Within GGA-PBEsol, CrMoB₈ (space group C2/m) is found to have a lattice parameter a of 7.426 angstrom, a unit cell dimension b of 2.889 angstrom, a c of 7.403 angstrom, a density of 4.956 g/cc, an average nearest-neighbor distance of 1.825 angstrom and an angle between the a and c axes of the conventional cell of 98.49 deg.
Within GGA-PBE, Er₆Ni₂Ga (space group Immm) is found to have a lattice parameter a of 9.169 angstrom, a unit cell dimension b of 9.448 angstrom and a c of 9.851 angstrom.
Sc5FeSb9 (space group P4/n) was studied in GGA-PBE, where its lattice parameter a equals 8.964 angstrom and its c equals 8.934 angstrom.
Sn₃CdO₄ (space group C2/m) was studied in rev-vdW-DF2, where its lattice parameter a equals 4.899 angstrom, its unit cell dimension b equals 4.633 angstrom, its c equals 23.32 angstrom, its density equals 6.688 g/cc, its average nearest-neighbor distance equals 2.204 angstrom and its angle between the a and c axes of the conventional cell equals 92.55 deg.
CdPTe₃ (space group C2/m) ((001)-plane biaxial strain: -1.5%) was studied in PBE+D3(BJ), where its lattice parameter a equals 6.878 angstrom, its unit cell dimension b equals 11.92 angstrom, its c equals 7.473 angstrom, its density equals 5.969 g/cc, its average nearest-neighbor distance equals 2.523 angstrom and its distance from cadmium to the closest atom in its first coordination shell equals 2.984 angstrom.
PtPb₄ (space group P4/nbm) was studied in GGA-PBEsol, where its lattice parameter a equals 6.713 angstrom, its c equals 5.883 angstrom, its density equals 12.83 g/cc, its average nearest-neighbor distance equals 2.897 angstrom, its distance from lead to the closest atom in its first coordination shell equals 2.897 angstrom and its longest Pb–neighbour distance in the first coordination sphere equals 3.750 angstrom. Experimentally, it has a = 6.666, c = 5.978 Å (powder X-ray diffraction).
InGaSb₂ (space group P3m1) ((0001)-plane biaxial strain: +2%) was studied in GGA-PBEsol, where its lattice parameter a equals 4.533 angstrom, its c equals 7.256 angstrom, its density equals 5.506 g/cc, its average nearest-neighbor distance equals 2.714 angstrom, its distance from indium to the closest atom in its first coordination shell equals 2.796 angstrom and its longest In–neighbour distance in the first coordination sphere equals 2.821 angstrom.
Within r²SCAN, MnTiO3 (space group R3c) is found to have a lattice parameter a of 5.176 angstrom, a c of 13.81 angstrom, a density of 4.690 g/cc, an average nearest-neighbor distance of 1.916 angstrom, a distance from manganese to the closest atom in its first coordination shell of 2.094 angstrom and a longest Mn–neighbour distance in the first coordination sphere of 2.245 angstrom. In the lab, it shows a = 5.205, c = 13.699 Å (II, 298 K) and a density of 4.68 g/cm³ (LiNbO3 structure (MnTiO3-II)).
Within r²SCAN, LaRhAs (space group I41md) (+1.5% uniaxial strain along [110]) is found to have a lattice parameter a of 4.225 angstrom, a c of 14.88 angstrom, a density of 7.920 g/cc, an average nearest-neighbor distance of 2.701 angstrom, a distance from lanthanum to the closest atom in its first coordination shell of 3.189 angstrom and a longest La–neighbour distance in the first coordination sphere of 3.299 angstrom. When unstrained LaRhAs (I41md) is measured, a = 4.187, c = 14.95 Å (diffraction).
Cu2NiAg (space group F-43m) was studied in GGA-PBE, where its lattice parameter a equals 5.952 angstrom, its density equals 9.252 g/cc and its average nearest-neighbor distance equals 2.577 angstrom.
CdGeS2 (space group I4/mcm) (+2.4% biaxial strain in the (001) plane) was studied in rev-vdW-DF2, where its lattice parameter a equals 8.609 angstrom, its c equals 5.855 angstrom, its density equals 3.814 g/cc, its average nearest-neighbor distance equals 2.445 angstrom, its distance from germanium to the closest atom in its first coordination shell equals 2.285 angstrom and its longest Ge–neighbour distance in the first coordination sphere equals 2.285 angstrom.
HfZr₂N₃ (space group I4/mmm) was studied in GGA-PBEsol, where its lattice parameter a equals 3.205 angstrom, its c equals 13.61 angstrom, its density equals 9.573 g/cc, its average nearest-neighbor distance equals 2.244 angstrom, its distance from nitrogen to the closest atom in its first coordination shell equals 2.221 angstrom and its longest N–neighbour distance in the first coordination sphere equals 2.298 angstrom.
Pb3CdSe4 (space group R-3m) was studied in GGA-PBEsol, where its lattice parameter a equals 4.237 angstrom, its c equals 41.37 angstrom, its density equals 8.134 g/cc and its average nearest-neighbor distance equals 2.967 angstrom.
TiGeSiO6 (space group P2) (-3.6% uniaxial strain along [001]) was studied in r²SCAN, where its lattice parameter a equals 5.268 angstrom, its unit cell dimension b equals 6.037 angstrom, its c equals 5.227 angstrom, its density equals 2.744 g/cc, its average nearest-neighbor distance equals 1.672 angstrom and its distance from oxygen to the closest atom in its first coordination shell equals 1.611 angstrom.
MgZn2O3 (space group P3m1) (P3m1 order with 33% unlike pairs) was studied in GGA-PBE, where its lattice parameter a equals 3.291 angstrom, its c equals 15.71 angstrom, its density equals 4.576 g/cc and its average nearest-neighbor distance equals 1.996 angstrom.
Within GGA-PBE, SnGeO₄ (space group Cmmm) ((010)-plane biaxial strain: -3%) is found to have a lattice parameter a of 6.331 angstrom, a unit cell dimension b of 6.696 angstrom, a c of 2.994 angstrom, a density of 6.681 g/cc, an average nearest-neighbor distance of 1.901 angstrom and a distance from oxygen to the closest atom in its first coordination shell of 1.844 angstrom.